Calculated properties

1. SnZnSCl₂ (Cmcm, No. 63): rev-vdW-DF2 cell volume per atom 22.5 A^3/atom
2. CuPtRuTi (Pmmm, No. 47), at 6 GPa: r²SCAN+SOC cell volume per atom 13.4 A^3/atom
3. Pb₃BeS₃Se (Pmmm, No. 47): PET-MAD-S 1.6 (machine-learned potential) cell volume per atom 24.2 A^3/atom
4. CsOsF6 (R-3m): SevenNet-0 (machine-learned potential) cell volume per atom 19.5 A^3/atom
5. AlAg₂H₅ (P4/mmm, No. 123): mBEEF cell volume per atom 11.5 A^3/atom
6. Ni₂IrCo₃ (P2/m, No. 10): r²SCAN+rVV10 cell volume per atom 11.3 A^3/atom
7. Zn₄MgSeTe₄ (R3m, No. 160): DFT (PBEsol) cell volume per atom 27.8 A^3/atom
8. InCo₂Sr₂ (Immm, No. 71), ferromagnetic configuration: DFT (r2SCAN) cell volume per atom 25.3 A^3/atom
9. A15 AuTa₃, (111) in-plane biaxial strain of -3%: DFT (r2SCAN) cell volume per atom 17.4 A^3/atom [measured: unstrained AuTa3 (Pm-3n): volume = 17.78 Å³/atom (diffraction)]
10. RuGaH6 (R-3): SevenNet-l3i5 (machine-learned potential) cell volume per atom 9.4 A^3/atom
11. Zn₈Mg (I4/mmm, No. 139): DFT (LDA) cell volume per atom 14.1 A^3/atom
12. Al4B3N3As4 (R3m): PET-MAD-S 1.6 (machine-learned potential) cell volume per atom 13.7 A^3/atom